{"compound": "La7O8Te2", "space_group": "I4mm", "method": "r2SCAN+D4", "volume per atom [Å³ per atom]": 22.6}
{"compound": "Y₂Pm₂O₅Se", "space_group": "P-3m1, No. 164", "method": "DFT (r2SCAN)", "volume per atom [Å³ per atom]": 16.1}
{"compound": "W₄Bi₈Te₂O₂₉", "space_group": "P1, No. 1", "method": "r2SCAN+U", "volume per atom [Å³ per atom]": 13.8}
{"compound": "V₂SiO₅", "space_group": "Fddd, No. 70", "method": "r2SCAN+U", "volume per atom [Å³ per atom]": 11.2}
{"compound": "Co₃AgO₆", "space_group": "Cmcm, No. 63", "method": "DFT (r2SCAN)", "volume per atom [Å³ per atom]": 12.3}
{"compound": "W₃Te₂Se₄", "space_group": "Cm, No. 8", "method": "r2SCAN+rVV10", "volume per atom [Å³ per atom]": 22.6}
{"compound": "ordered BeSiSb₀.₂₅As₁.₇₅", "space_group": "P1, No. 1", "method": "DFT (r2SCAN)", "volume per atom [Å³ per atom]": 19.6}
{"compound": "ordered Bi₂Te₀.₅Se₂.₅", "space_group": "P2/m, No. 10", "method": "r2SCAN+rVV10", "volume per atom [Å³ per atom]": 30.6}
{"compound": "Ti₂HfSbN₂", "space_group": "P6₃/mmc, No. 194", "method": "DFT-PBEsol", "volume per atom [Å³ per atom]": 13.2}
{"compound": "RhScSr₂O₆", "space_group": "P2₁/c, No. 14", "method": "DFT (r2SCAN)", "volume per atom [Å³ per atom]": 12.6}
{"compound": "tantala", "space_group": "Pnma, No. 62", "method": "DFT (r2SCAN)", "volume per atom [Å³ per atom]": 13.9, "measured": "Ta2O5 (Pmmm): volume 12.73 Å³/atom (diffraction)"}
{"compound": "ZnLuAsO", "space_group": "R-3m, No. 166", "method": "hybrid DFT (HSE06)", "volume per atom [Å³ per atom]": 16.9}
{"compound": "2H-tantalum diselenide", "space_group": "P6₃/mmc, No. 194", "method": "r2SCAN+rVV10", "volume per atom [Å³ per atom]": 22.5, "measured": "volume 21.58 Å³/atom (diffraction)"}
{"compound": "Al₆AgLa₁₁B₆₀", "space_group": "P4/mmm, No. 123", "method": "DFT-PBEsol", "volume per atom [Å³ per atom]": 11.0}
{"compound": "TaNaCs₂Te₄", "space_group": "I-42m, No. 121", "method": "r2SCAN+rVV10", "volume per atom [Å³ per atom]": 40.6}
{"compound": "Sr5SnSb2", "space_group": "Cmcm", "method": "HSEsol", "volume per atom [Å³ per atom]": 36.5}
{"compound": "GaAuZr₃", "space_group": "Pmn2₁, No. 31", "method": "DFT (r2SCAN)", "volume per atom [Å³ per atom]": 20.4}
{"compound": "yttrium metaborate", "space_group": "C2, No. 5", "method": "DFT (r2SCAN)", "volume per atom [Å³ per atom]": 11.8}
{"compound": "In₂SiO₅", "space_group": "P2₁/c, No. 14", "method": "DFT (r2SCAN)", "volume per atom [Å³ per atom]": 11.6}
{"compound": "KCuP2S6", "space_group": "I4/mcm", "method": "DFT (r2SCAN)", "volume per atom [Å³ per atom]": 24.5}
{"compound": "Ba35HgO36", "space_group": "P3m1", "method": "DFT (r2SCAN)", "volume per atom [Å³ per atom]": 20.5}
{"compound": "Mo₈GdCa₇Sr₈Ba₈O₄₇N", "space_group": "P1, No. 1", "method": "DFT (r2SCAN)", "volume per atom [Å³ per atom]": 14.4}
{"compound": "Na₂C₁₃(BH₄)", "space_group": "P3, No. 143", "method": "optB86b-vdW", "volume per atom [Å³ per atom]": 9.4}
{"compound": "PbPt₈", "space_group": "I4/mmm, No. 139", "method": "DFT (r2SCAN)", "volume per atom [Å³ per atom]": 16.1}